Computed values

With DFT (r2SCAN), we obtain for Mg6In5Ge (space group P2/m) an ε<sub>2</sub>^inter(0.5 eV) of 105, an ε<sub>2</sub>^inter(0.75 eV) of 39, an ε<sub>2</sub>^inter(1 eV) of 33, an ε<sub>2</sub>^inter(1.25 eV) of 25, an ε<sub>2</sub>^inter(1.5 eV) of 15 and an ε<sub>2</sub>^inter(2 eV) of 22.
Calculations on La<sub>2</sub>NiTiO<sub>6</sub> (space group No. 148) with hybrid DFT (HSE06) yield a computed bandgap of 4.55 eV.
Calculations on Mn<sub>22</sub>GaC<sub>6</sub> (space group No. 2) with DFT (r2SCAN) yield a ΔH<sub>f</sub> of 0.00 eV per atom.
Calculations on C<sub>10</sub>H<sub>10</sub>Cl<sub>6</sub>OZr (space group No. 2) with r2SCAN+rVV10 yield a Zr 4d orbital occupancy per atom of 2.0, an occupied Zr 4d band centre relative to the VBM of -2.66 eV, a H 1s orbital occupancy per atom of 0.7, an occupied H 1s band centre relative to the VBM of -4.97 eV, a C 2p orbital occupancy per atom of 2.8 and an occupied C 2p band centre relative to the VBM of -4.18 eV.
Calculations on Li<sub>15</sub>Pd<sub>4</sub> (space group No. 220) with DFT (r2SCAN) yield a shear modulus of elasticity of 13.6 GPa, a modulus of elasticity of 35.6 GPa, a transverse contraction ratio of 0.30, a mass per unit volume of 2.95 g cm⁻³, a bulk modulus of elasticity of 30.3 GPa and a universal elastic anisotropy (A<sub>U</sub>) of 0.40.
Calculations on NaUCl5 (space group C2/c) with r2SCAN+U yield an unsigned on-site spin magnetic moment (U, w/ SOC) of 1.73 μB.
Calculations on Sr<sub>2</sub>SnSeS<sub>3</sub> (space group No. 40) with r2SCAN+rVV10 yield an elastic constant C<sub>44</sub> of 13.6 GPa, an elastic constant C<sub>55</sub> of 13.3 GPa and an elastic constant C<sub>66</sub> of 21.5 GPa.
With DFT (r2SCAN), we obtain for HoPdSn (space group Pnma) a V/N of 21.7 Å3/atom. Experiment gives it a volume of 21.37 Å³/atom (diffraction).